In experiments on In2O3 (phase not stated), the Young's modulus is 160.03 GPa (film, 298 K, crystallised by plasma bombardment at -800 V bias, on glass, 30 nm indentation depth, nanoindentation). At the vdW-DF-cx level, c-In₂O₃ shows a modulus of elasticity in shear (isotropic) of 58.1 GPa, a Young's modulus of a randomly oriented polycrystal of 155 GPa, an effective isotropic Poisson ratio of 0.335, an elastic constant C11 of 234 GPa, an elastic constant C12 of 118 GPa and an elastic constant C13 of 118 GPa. Measurements on BiFeO3 (R3c) find a C11 of 215 GPa (by acoustic pump-probe spectroscopy, on a single crystal). At the revPBE+D3 level, rhombohedral BiFeO₃ shows a modulus of elasticity in shear (isotropic) of 38.4 GPa, a Young's modulus of a randomly oriented polycrystal of 103 GPa, an effective isotropic Poisson ratio of 0.342, an elastic constant C11 of 212 GPa, an elastic constant C12 of 124 GPa and an elastic constant C13 of 54.9 GPa.